1. BaAuAgGe$_2$ (space group I$\bar{4}$m2), neutral Au vacancy (VAu), 25-atom cell, μ$_i$ = μ$_i$(pure element): r2SCAN+SOC (remark: doubtful: it includes the strain energy of another functional's geometry) E$_f$ 1.09 eV
2. Pd$_4$Ga$_3$Ge (space group R3): DFT (PBEsol) density of states within about 0.4 eV of the Fermi energy 0.218 states/eV per atom
3. lutetium disilicate (space group P4$_1$2$_1$2), neutral O vacancy (VO) (site 3 of 4), 44-site supercell: HSE06 hybrid DFT calculated maximum bandgap in the neighbourhood of the Fermi energy 5.774 eV, calculated HOMO-LUMO energy gap ΔE$_{HL}$ 5.774 eV; vs experiment: undoped Lu2Si2O7 (C2/m): optical gap 7.15 eV (10 K, exciton peak in synchrotron VUV luminescence excitation)
4. Ba$_2$Ga$_2$O$_5$ (space group C2/m): MACE-MPA-0 (machine-learned potential) Debye temperature from elastic constants 353.1 K
5. Sr$_4$Zn$_3$Ga (space group Pmm2): HSE06 hybrid DFT density of states within about 0.4 eV of the Fermi energy 0.664 states/eV per atom
6. Th3P4-type La$_3$Se$_4$: HISS density of states within about 0.4 eV of the Fermi energy 0.593 states/eV per atom
7. Mg5Pt6Al (space group Immm), neutral Mg vacancy (site 1 of 3), 24-atom cell: HSE12 density of states within about 0.4 eV of the Fermi energy 0.176 states/eV per atom
8. MgMnSi (space group P4/nmm), (100) surface, 3.8 Å film: DFT-LDA total magnetic moment per atom 0.97 Bohr magnetons per atom
9. CaAg$_2$Se$_2$ (space group P$\bar{3}$m1), Ag-site Zn (ZnAg), substituted fraction x = 1/12: DFT (PBEsol) calculated maximum bandgap in the neighbourhood of the Fermi energy 0.416 eV, calculated HOMO-LUMO energy gap ΔE$_{HL}$ 0.000 eV
10. CaSb2F12 (space group C2), sheet, 2 layers: r2SCAN+D3(BJ) conduction-band effective mass 0.92 m_0
11. MgMn2F6 (space group R-3), (0001) surface, 20.3 Å film: DFT (PBEsol) highest spin magnetic moment among all atomic sites 4.325 Bohr magnetons
12. Ca$_3$Sn (space group P6$_3$/mmc): PET-MAD-S 1.6 (machine-learned potential) arithmetic mean of the Voigt and Reuss shear moduli 20.57 GPa, Young's modulus (Voigt–Reuss–Hill average) 50.25 GPa, elastic tensor component C$_{11}$ 52.13 GPa, elastic tensor component C$_{12}$ 16.66 GPa, elastic tensor component C$_{13}$ 16.36 GPa, elastic tensor component C$_{33}$ 69.39 GPa
13. Ir12Sn3Ge (space group P-42m): r2SCAN-L density of states within about 0.4 eV of the Fermi energy 0.707 states/eV per atom
14. Zr$_3$NbBi(100) surface (space group C2/m), 10.9 Å thin film: r2SCAN+SOC (remark: doubtful: it includes the strain energy of another functional's geometry) γ$_{surf}$ 1.65 J/m2
15. VW (space group Pm$\bar{3}$m), vanadium-site Zr (Zr$_\text{V}$), substituted fraction x = 1/16: r2SCAN meta-GGA substitution energy E$_{sub}$ 1.61 eV
16. VZnGa2 (space group I-4m2): PET-OMat-S (machine-learned potential) lowest Γ-point phonon frequency excluding acoustic modes (imaginary reported as negative) 110.8 cm⁻¹
17. LaPTe(010) surface (space group Pnma), 8.0 Å thin film: HSEsol ionization potential (IP) 4.75 eV
18. ZrTa$_8$Nb$_2$(001) surface (space group C2/m), 14.3 Å thin film: PET-MAD-S 1.6 (machine-learned potential) γ$_{surf}$ 2.72 J/m2
19. KZnP(11$\bar{2}$0) surface (space group P6$_3$/mmc), 6.1 Å thin film: DFT (PBEsol) γ$_{surf}$ 0.63 J/m2
20. Mg$_4$Cd$_2$Y$_3$Ag$_3$ (space group Imm2): SevenNet-0 (machine-learned potential) cell volume per atom 22.4 A^3/atom
21. CuGaTe2 (space group Fdd2): SCAN calculated E$_{gap}$ 0.47 eV; vs experiment: CuGaTe2 (phase not stated): band gap 1.23 eV (298 K, direct)
22. Li$_2$VF$_6$ (space group P4$_2$/mnm): PBE0 calculated HOMO-LUMO energy gap ΔE$_{HL}$ 4.257 eV, highest spin magnetic moment among all atomic sites 0.838 Bohr magnetons
23. InBN$_2$(110) surface (space group I$\bar{4}$2d), 7.9 Å thin film: HSEsol ionization potential (IP) 5.60 eV
24. In$_2$Ga$_2$SSe$_3$ (space group Pm): r2SCAN+D3(BJ) cell volume per atom 26.2 A^3/atom
25. AuAg$_4$Al(100) surface (space group Cmmm), 7.8 Å thin film: WC work function φ 4.31 eV
26. Y2Rh2Zn (space group C2/c), (010) surface, 5.3 Å film: r2SCAN meta-GGA γ$_{surf}$ 1.40 J/m2
27. Ba2Mg2BiAsH2 (space group P21/m): DFT (PBEsol) Debye temperature from elastic constants 239.7 K
28. Ta$_3$VMn$_2$Os$_2$ (space group I4mm): MACE-MPA-0 (machine-learned potential) S-wave velocity of the polycrystalline material 2.531 km s⁻¹, Debye temperature from elastic constants 345.5 K
29. TaNbC(11$\bar{2}$0) surface (space group P3m1), 6.2 Å thin film: r2SCAN meta-GGA work function φ 3.43 eV
30. BaCoRhGe$_2$ (space group I$\bar{4}$m2): r2SCAN meta-GGA cell volume per atom 20.6 A^3/atom
31. Ge5Te6 (space group C2/m), neutral Ge vacancy (site 1 of 3), 33-atom cell: rVV10 density of states within about 0.4 eV of the Fermi energy 0.589 states/eV per atom
32. RhNi$_3$Se$_8$ (space group P$\bar{3}$m1), 2D sheet, layer count 2: rVV10 work function φ 5.41 eV